First-principles data

With r2SCAN, we obtain for Cs2LiTlF6 (space group Fm-3m, #225) an enthalpy of formation of -2.68 eV/atom.
Calculations on K2GeF6 (space group P-3m1) with r²SCAN+rVV10 yield an enthalpy of formation of -3.05 eV/atom. As measured, it has a formation enthalpy of -2603 kJ/mol (at 298 K, by solution calorimetry).
Calculations on Ba2BiBr (space group R-3m, #166) with r²SCAN+rVV10 yield an enthalpy of formation of -1.70 eV/atom.
Calculations on Heusler ScPd2Al (space group Fm-3m) with r2SCAN yield an enthalpy of formation of -0.96 eV/atom.
With r2SCAN, we obtain for Cr3RhN (space group Pm-3m, #221) an enthalpy of formation of -0.34 eV/atom.
Calculations on Nb4FeSi (space group P4/mcc, #124) with PBE yield an enthalpy of formation of -0.31 eV/atom.
With r2SCAN, we obtain for L21 Ni2ZrAl an enthalpy of formation of -0.61 eV/atom.
Calculations on L10 CoPt (space group P4/mmm) with r2SCAN yield an enthalpy of formation of -0.14 eV/atom.
With r2SCAN, we obtain for antiperovskite La3AlN an enthalpy of formation of -0.88 eV/atom.
Calculations on Cr3Ge (space group Pm-3n) with r2SCAN yield an enthalpy of formation of 0.03 eV/atom.
Calculations on full-Heusler Fe2NbAl with r2SCAN yield an enthalpy of formation of -0.22 eV/atom.
With r2SCAN, we obtain for FeAs2 (space group Pnnm) an enthalpy of formation of -0.13 eV/atom. When it is measured, the formation enthalpy is -44 kJ/mol (orthorhombic).
With r2SCAN, we obtain for Nb4NiSi (space group P4/mcc) an enthalpy of formation of -0.40 eV/atom.
With r2SCAN, we obtain for Cs3CoF6 (space group Fm-3m, #225) an enthalpy of formation of -2.74 eV/atom.
Calculations on LiHg3 (space group P6_3/mmc, #194) with r2SCAN yield an enthalpy of formation of -0.22 eV/atom. Experimentally, it has a formation enthalpy of -112.1 kJ/mol (291 K, thermochemical data quoted from Bichowsky and Rossini).
Calculations on FeBi2 (space group I4/mcm, #140) with r2SCAN yield an enthalpy of formation of 0.36 eV/atom.
Calculations on Cr3Si (space group Pm-3n) with r2SCAN yield an enthalpy of formation of -0.16 eV/atom. Experimentally, it has a formation enthalpy of -30 kcal/mol, or -0.325 eV/atom (298 K).
With r²SCAN+rVV10, we obtain for Cd3BeTe4 (space group P-43m) an enthalpy of formation of -0.47 eV/atom.
Calculations on Cs2SnF6 (space group P-3m1, #164) with r2SCAN yield an enthalpy of formation of -3.02 eV/atom.
With r2SCAN, we obtain for Hf2PbC (space group P63/mmc) an enthalpy of formation of -0.72 eV/atom.
With r2SCAN, we obtain for NaSbF6 (space group Fm-3m) an enthalpy of formation of -2.72 eV/atom. Measurements on it find a formation enthalpy of -2060 kJ/mol (298 K).
Calculations on rock-salt SnSb (space group Fm-3m, #225) with r²SCAN+rVV10 yield an enthalpy of formation of -0.01 eV/atom.
With r²SCAN+D4, we obtain for ScOBr (space group P4/nmm, #129) an enthalpy of formation of -3.04 eV/atom.
With r2SCAN, we obtain for A15 Nb3In an enthalpy of formation of -0.05 eV/atom.